Calculations on LiBa2(BO3)F2 in Pmc21 with r2SCAN yield a mass per unit volume of 5.05 g cm⁻³, an energy relative to the most stable decomposition products of 66 meV atom⁻¹ and a cohesive energy of the solid of 5.68 eV atom⁻¹.
With G0W0@r²SCAN, we obtain for LiSCN in Pnma a calculated minimum direct band gap (G0W0+SOC) of 6.56 eV and a lowest direct bandgap relative to the fundamental bandgap (one-shot GW with spin-orbit interaction) of 0.40 eV.
With r²SCAN+rVV10, we obtain for KAlSi in P63/mmc a formation energy of -0.1 eV atom⁻¹.
With HSE06, we obtain for SiSeS in I212121 a formation energy of -0.6 eV atom⁻¹.
When GeSe (Pnma) is measured, the formation enthalpy is -50.3 kJ/mol (298.15 K, fluorine combustion calorimetry). With r²SCAN+rVV10, we obtain for gamma-GeSe a formation energy of -0.2 eV atom⁻¹.
When BaTiSi3O9 (P-6c2) is measured, the volume is 13.31 Å³/atom (diffraction). Calculations on BaTiSi3O9 in P63 with r2SCAN yield a volume of 14 Å3/atom.
With PBEsol, we obtain for LiCaFeAs2 in P21/c a mass per unit volume of 4.34 g cm⁻³ and an electronic density of states at the Fermi level N(EF) of 0.06 per eV per atom.
Calculations on Ti3O3N2 in Cmcm with PBEsol yield a volume of 11 Å3/atom.
With r²SCAN+rVV10, we obtain for Na4TiO4 in Cmcm a mass per unit volume of 2.73 g cm⁻³, an energy relative to the most stable decomposition products of 50 meV atom⁻¹ and a cohesive energy of the solid of 4.60 eV atom⁻¹.
With r2SCAN, we obtain for YB6 in P4/mmm an energy relative to the most stable decomposition products of 14 meV atom⁻¹ and an electronic density of states at the Fermi level N(EF) of 0.11 per eV per atom.
Calculations on CsTaTe3 in P63/mmc with r²SCAN+rVV10 yield a flat-surface solar absorptance of 64 %, a LSPR quality factor −ε′/ε″ (λ = 633 nm) of 0.00, a reflectance (633 nm) of 36 %, a visible light transmittance of a film 10 nm thick of 59 % and a 633 nm reflectivity contrast between light polarizations of 34 points.
Calculations on Sr2Rh2Ir3B4 in F222 with anisotropic Eliashberg theory in r²SCAN yield a r2SCAN superconducting critical temperature from the anisotropic Eliashberg equations of 12.2 K.
With DD-RSH-CAM with spin-orbit coupling, we obtain for Mg9Se8I2 in R-3m a calculated smallest vertical gap relative to the band gap Eg, both from DD-RSH-CAM of 0.93 eV.
With HSE06, on the structure from r²SCAN+rVV10, of the electrons alone, at long wavelengths, we obtain for K2BrCl5 in P21/c a birefringence Δn calculated with HSE06 of 0.136 and a n_HSE06 of 1.735.
Experimentally, Be2SiO4 (R-3) has a size of the birefringence of 0.016 (phenakite, single crystal, at 589 nm) and a refractive index of 1.654 (phenacite, at 589 nm, single listed index). Calculations on Be2SiO4 in R-3 with r²SCAN, of the electrons alone, at long wavelengths yield a Δn of 0.014 and an optical refractive index of 1.656.
With r²SCAN+rVV10, we obtain for Th2SbTe in Fm-3m a mass per unit volume of 10.42 g cm⁻³, an energy relative to the most stable decomposition products of 39 meV atom⁻¹, a cohesive energy of the solid of 5.64 eV atom⁻¹ and an electronic density of states at the Fermi level N(EF) of 0.60 per eV per atom.
Calculations on Sc2Zr3Sb3 in P63/mcm with PBEsol yield a net spin moment of 0.0 Bohr magnetons per atom.
Calculations on LuPd4Al4 in P4/mmm with PBE yield a calculated energy gap of 0.0 eV.
Calculations on WAl3B8 in P6/mmm with r2SCAN yield a mass per unit volume of 5.70 g cm⁻³ and an electronic density of states at the Fermi level N(EF) of 0.19 per eV per atom.
Calculations on GeS2 in Ibam with r²SCAN+rVV10 with independent particles and HSE06's gap yield an ε∞ (IPA) of 4.82, a constringence of 19.6, a spread of the absorption onset energy E_onset between polarisations of 0.14 eV, a photovoltaic efficiency limit for an absorber thickness of 500 nm of 0.6 % and an α(589 nm) of 0.00 per μm.
Calculations on OsRhAs2 in Pmn21 with PBEsol yield a calculated energy gap of 0.0 eV.
Calculations on ThUOs4 in F-43m with r2SCAN yield a mass per unit volume of 18.49 g cm⁻³, an energy relative to the most stable decomposition products of 49 meV atom⁻¹, a cohesive energy of the solid of 7.49 eV atom⁻¹ and an electronic density of states at the Fermi level N(EF) of 0.98 per eV per atom.
Measurements on BaNiN (Pnma) find a volume of 19.89 Å³/atom (diffraction). Calculations on BaNiN in P42/mmc with r²SCAN+rVV10 yield a volume of 18 Å3/atom.
With Boltzmann equation in PET-OMAD, on a structure that the potential relaxed and DFT didn't, we obtain for BeAuScS3 in P-3m1 (temperature: 300) a direction-averaged lattice thermal conductivity at 300 K from the phonon BTE with a machine-learning interatomic potential of 5.21 W/(m·K), a MLIP-BTE lattice thermal conductivity κL in the best-conducting direction at 300 K of 6.70 W/(m·K), a smallest eigenvalue of κ_lat (ML potential, phonon BTE, T = 300 K) of 2.23 W/(m·K), a ratio of κL along the most conductive direction to that along the least conductive at 300 K (Boltzmann transport, ML interatomic potential) of 3.01, an average isotopically pure lattice thermal conductivity at 300 K (BTE, machine-learning potential) of 5.27 W/(m·K) and a mean ratio of phonon linewidth to phonon frequency at 300 K from the Boltzmann equation with MLIP force constants of 3.6 %.
Calculations on K2ZrSnTe4 in C2/c with r²SCAN+rVV10 yield a mass per unit volume of 4.40 g cm⁻³, an energy relative to the most stable decomposition products of 67 meV atom⁻¹ and a cohesive energy of the solid of 3.59 eV atom⁻¹.
With rev-vdW-DF2, we obtain for RbOH·H2O in Cmc21 a calculated energy gap of 4.3 eV.
With r2SCAN, we obtain for LiCa2OsH6 in Fm-3m a mass per unit volume of 4.70 g cm⁻³, an energy relative to the most stable decomposition products of 107 meV atom⁻¹, a cohesive energy of the solid of 3.32 eV atom⁻¹ and an electronic density of states at the Fermi level N(EF) of 0.26 per eV per atom.
With r²SCAN, of the electrons alone, at long wavelengths, we obtain for CaInBr3 in Cmcm an optical refractive index of 1.979 and a Δn of 0.013.
Calculations on AlTeBr3Cl4 in R3m with r²SCAN+D4 yield a net spin moment of 0.0 Bohr magnetons per atom.
Calculations on NbCrSi in P-62m with r2SCAN yield a net spin moment of 0.7 Bohr magnetons per atom.
With r2SCAN, we obtain for Tl3TmU5O18 in P-1 a mass per unit volume of 8.21 g cm⁻³ and an energy relative to the most stable decomposition products of 55 meV atom⁻¹.
Calculations on BiSI in Pmmn with r2SCAN yield an electron effective mass in the lightest direction of 0.09 m_e, a largest principal value of the conduction-band effective mass tensor of 3.37 m_e, a conduction-band density of states effective mass of 1.44 m_e, an interband spacing to the next-higher band at the electron band edge of 0.00 eV, a minimum CB to CB+1 separation ΔE_min around the CBM of 0.00 eV and a hole effective mass in the lightest direction of 0.22 m_e.